rhombohedral LaPd2Ga (R-3m)
functional: OFR2
N(E) within ~0.2 eV of EF: 0.532 states/eV per atom
mean carrier speed at the Fermi energy: 5.270 10⁵ m/s

orthorhombic Y3Ir (100) surface (Pnma), 10.7 Å film
functional: hybrid DFT (HSE06)
computed band gap Eg: 0.00 eV
expt.: bulk Y3Ir (Pnma): band gap 0 eV (metallic, no gap)

monoclinic AgAlSe2O8 (C2/m), sulfur on the selenium site, 1 in 8
functional: DFT (PBEsol)
computed largest gap near EF: 1.569 eV
computed E_LUMO − E_HOMO: 1.569 eV

tetragonal NbAuAl (I4mm)
functional: MS0
remark: doubtful: it includes the strain energy of another functional's geometry
formation energy from the elements: -0.43 eV/atom

L10 AuCu
functional: hybrid DFT (HSE06)
N(E) within ~0.4 eV of EF: 0.238 states/eV per atom

orthorhombic Cd2ZnS2Te (100) surface (Imm2), 4.1 Å film
functional: r2SCAN+D4
computed Eg^dir: 2.310 eV

monoclinic SnSeTe (P2_1/m)
functional: DFT (r2SCAN)
N(E) within ~0.4 eV of EF: 0.243 states/eV per atom

monoclinic K2Sn2S5 (C2/c), selenium on the sulfur site (site 1 of 3), 1 in 20
functional: MACE-MPA-0+D3(BJ) (machine-learned potential)
substitution energy: 0.18 eV

orthorhombic FePd2Ni5 (Pbam), aluminum on the iron site, 1 in 4
functional: DFT (PBEsol)
N(E) within ~0.4 eV of EF: 1.203 states/eV per atom
spin polarization near EF: -51.57 %
total spin magnetic moment of the cell: 22.85 μB
max. atomic spin moment ms: 2.973 μB

trigonal AuAg4In (P3m1)
functional: hybrid DFT (HSE06)
remark: doubtful: it includes the strain energy of another functional's geometry
formation energy from the elements: 0.01 eV/atom

tetragonal HfMoN (P4/nmm)
functional: OFR2
N(E) within ~0.2 eV of EF: 0.390 states/eV per atom

SC16 GaAs (Pa-3), (001) surface, 6.9 Å film
functional: DFT (r2SCAN)
mean nearest-neighbour distance: 2.423 Å
film thickness measured between the outermost atomic centers: 6.242 Å
min. internuclear distance: 2.407 Å